DFT results

According to GGA-PBE, TiPtSi [Pnma] (-0.8% biaxial strain in the (001) plane) has a lattice constant a of 6.323 Å, a unit-cell edge length b of 3.786 Å, a lattice parameter c of 7.441 Å, a theoretical density of 10.11 g/cm^3, a mean nearest-neighbour distance of 2.482 Å and a smallest first-neighbour distance of titanium of 2.640 Å. In the lab, TiPtSi (Pnma) shows a = 6.335, b = 3.801, c = 7.336 Å (powder XRD, on the paper's own axes). According to HSE, InAlP2 [Pmn21] has a calculated min. direct gap of 2.270 eV. When Al0.5In0.5P (alloy, F-43m) is measured, the smallest direct gap is 2.61 eV (film, 6e+17 carriers per cm³, p-type cladding layer in laser structure, photoreflectance). According to PET-OMat-S (machine-learned potential), β-Ni3Sb [Fm-3m] has a lowest zone-center optical phonon frequency (negative if imaginary) of 160.5 cm^-1. At the r²SCAN level, BiSbS3 [C2, no. 5] (under biaxial strain of +3.6% in the (100) plane, other dimensions fixed) shows a conduction-band effective mass of 0.46 m0. At the PW91 level, scandium indium aluminum nitride (ScInAlN3) [I4mm, no. 107] shows an orientationally averaged effective hole mass (harmonic average) of 0.676 m0. At the HSE06@PBE level, tungsten molybdenum oxide (WMoO6) [P21/m, no. 11] (biaxially strained by +2% in the (001) plane) shows a calculated min. direct gap of 4.144 eV. According to DFT-LDA, scandium barium niobium oxide (ScBa2NbO6) [P4/mmm, no. 123] (biaxially strained by +0.8% in the (001) plane) has an E(ε) − E(0) of 1.883 meV per atom and a mean in-plane stress (negative in compression) of 2.998 GPa. At the LAK level, rock-salt SrTe [Fm-3m] shows a volume per atom of 39 Å³ per atom. At the GGA-PBE level, potassium silver chloride (K4AgCl5) [Immm, no. 71] shows a conduction-band effective mass of 0.56 m0. At the CHGNet 0.3.0 (machine-learned potential) level, CrFe3O6 [R3] shows a lowest zone-center optical phonon frequency (negative if imaginary) of 147.3 cm^-1. At the GGA-PBEsol level, cobalt nickel silicide (CoNiSi4) [P4/mmm, no. 123] (biaxially strained by -3% in the (001) plane) shows a lowest zone-center optical phonon frequency (negative if imaginary) of 205.0 cm^-1. At the r²SCAN level, A15 Nb3Au (-3% axial strain in the [111] direction) (remark: doubtful: the average over energy may be far from the value at the Fermi level itself, and can even change the other way) shows a near-Fermi-level density of states (DOS, window half-width ≈ 0.2 eV) of 1.355 states/eV per atom. According to DFT-LDA, ZrTiSi4 [Amm2] (-1.2% biaxial strain in the (100) plane) has a near-Fermi-level density of states (DOS, window half-width ≈ 0.2 eV) of 0.227 states/eV per atom, an E(ε) − E(0) of 3.764 meV per atom and a mean in-plane stress (negative in compression) of -3.423 GPa. At the PET-OMat-S (machine-learned potential) level, cadmium zinc selenide (Cd7ZnSe8) [P3m1, no. 156] shows a volume per atom of 29 Å³ per atom. At the r²SCAN level, Lu2CH2 [I-4m2] shows a lowest zone-center optical phonon frequency (negative if imaginary) of 96.14 cm^-1. According to PET-OMAD-S (machine-learned potential), sodium silver indium phosphide (Na2AgInP2) [P-4m2, no. 115] has a Voigt–Reuss–Hill shear modulus of 18.28 GPa, a polycrystalline Young's modulus (Hill) of 48.00 GPa, a stiffness matrix element C11 of 91.27 GPa, a stiffness matrix element C12 of 19.79 GPa, a stiffness matrix element C13 of 24.15 GPa and a stiffness matrix element C33 of 68.74 GPa. According to rev-vdW-DF2, Mo4SSeTe6 [P3m1, no. 156] has a volume per atom of 24 Å³ per atom. At the MACE-MPA-0 (machine-learned potential) level, Zn7S4Se3 [R3m] shows a lowest zone-center optical phonon frequency (negative if imaginary) of 32.04 cm^-1. According to GGA-PBEsol, SrPbHfTiO6 [Pmm2, no. 25] (-1.2% axial strain in the [100] direction) has an orientationally averaged effective hole mass (harmonic average) of 0.534 m0, an E(ε) − E(0) of 1.395 meV per atom and a σ_uniaxial (tensile > 0) of -2.723 GPa. According to GGA-PBE, HfZrN2 [P4/mmm] (-1% uniaxial strain along [110]) has a volume per atom of 12 Å³ per atom. According to MACE-MPA-0 (machine-learned potential), magnesium copper oxide (Mg3Cu2O5) [R-3m, no. 166] has a volume per atom of 10 Å³ per atom. According to HSE, polar orthorhombic HfO2 [Pca21, no. 29] (biaxially strained by +1% in the (001) plane) has a calculated E_g of 6.0 eV. As measured, unstrained HfO2 (monoclinic, P21/c) has a band gap of 5.8 eV. According to GGA-PBEsol, Ti [Im-3m, no. 229] has a near-Fermi-level density of states (DOS, window half-width ≈ 0.2 eV) of 2.164 states/eV per atom and an average electron speed at the Fermi level of 3.105 10⁵ m/s. At the GGA-PBE level, Hf3ZrO8 [P-42m] shows a conduction-band effective mass of 0.90 m0. At the HSE level, a nanosheet of mercury zinc bromide (HgZnBr4) shows a calculated min. direct gap of 3.187 eV. At the rSCAN level, RhCo intermetallic [P3m1, no. 156] (biaxially strained by +1.2% in the (0001) plane) shows a net magnetization of 1.3 Bohr magnetons per atom. According to GGA-PBEsol, titanium tungsten nickel silicide (Ti2WNiSi4) [Pm, no. 6] (biaxially strained by -1% in the (100) plane) has a volume per atom of 14 Å³ per atom. According to GGA-PBEsol, K4ZnBi2 intermetallic [C2221, no. 20] has a formation energy from the elements of -0.3 eV atom⁻¹. At the PET-OMat-S (machine-learned potential) level, a sheet of InGaSe2 (+1.2% biaxial strain in its plane) (remark: without LO-TO splitting) shows a highest phonon wavenumber at q = 0 (without LO–TO splitting) of 248 cm^-1. At the GFN1-xTB (tight binding) level, B4N3P [Amm2, no. 38] shows a lowest zone-center optical phonon frequency (negative if imaginary) of -411.6 cm^-1. At the PET-MAD-S 1.6 (machine-learned potential) level, hafnium sulfide (HfS) [Fm-3m, no. 225] shows a volume per atom of 17 Å³ per atom. According to MACE-MPA-0 (machine-learned potential), CrGeSeTe [R3m, no. 160] (remark: without LO-TO splitting) has a highest phonon wavenumber at q = 0 (without LO–TO splitting) of 176 cm^-1.